| formula | symmetry | system | functional | remark | result | measured |
|---|---|---|---|---|---|---|
| ZrNi2Si2 | #139 | - | r²SCAN | - | unit cell dimension a 3.749 angstrom; unit-cell parameter c 9.647 angstrom; volumetric mass density 6.484 g/cm^3; nearest-neighbor distance averaged over all atoms 2.381 angstrom; smallest first-neighbour distance of silicon 2.252 angstrom; longest center-to-vertex distance in the Si coordination polyhedron 2.328 angstrom | a = 3.75, c = 9.68 Å (diffraction) |
| Mo5Ge | Cmmm | - | GGA-PBEsol | doubtful: the average over energy may be far from the value at the Fermi level itself, and can even change the other way | N(E) within ~0.2 eV of EF 0.824 states/eV per atom | - |
| 36H-SiC | #156 | +4.5% uniaxial strain along [0001] | HSE | - | unit cell dimension a 3.064 angstrom; unit-cell parameter c 94.54 angstrom; volumetric mass density 3.119 g/cm^3; nearest-neighbor distance averaged over all atoms 1.892 angstrom; smallest first-neighbour distance of silicon 1.891 angstrom; longest center-to-vertex distance in the Si coordination polyhedron 1.960 angstrom | unstrained SiC (P3m1): a = 3.078, c = 90.65 Å (diffraction); unstrained SiC (phase not stated, 6-layer polytype): density = 3.22 g/cm³ (ceramic, hot-pressed armor grade SiC-N, mixed 6H, 15R, 3C polytypes) |
| TmMn2Ge2 | #139 | -3% biaxial strain in the (110) plane | PBEsol+DMFT | 4f levels left out | computed Eg 0.0 eV | - |
| Pb2Sn3HgTe6 | C2/m | -2.4% uniaxial strain along [010] | r²SCAN | - | average volume per atom 32 Å^3/atom | - |
| MnFeGa | #62 | - | GGA-PBEsol | - | unit cell dimension a 4.882 angstrom; unit-cell parameter b 4.063 angstrom; unit-cell parameter c 7.497 angstrom; volumetric mass density 8.063 g/cm^3; nearest-neighbor distance averaged over all atoms 2.468 angstrom | - |
| CrTe2 | Pnnm | - | PBEsol+DMFT | not the ground state | largest long-lived d-shell local moment in the paramagnetic state 2.627 μ_B; maximum short-time (τ = 0) d-shell moment 3.038 μ_B | - |
| LaScO3 | #167 | - | GGA-PBEsol | - | softest optical mode frequency at q = 0 (negative if unstable) -65.04 cm^-1; ε∞ (isotropic average) 5.122; direction-averaged n(0) 2.263; refractive index difference ne − no -0.108 | LaScO3 (Pnma): refractive index = 2.15 (film, ellipsometry at 400 nm) |